DFT results

Q: What does DD-RSH-CAM give for half-Heusler TiIrSb?
A: The calculated lowest direct band-gap energy E_dir is 2.411 eV.
Measurements on it find a smallest direct gap of 2.4 eV (powder, diffuse reflectance).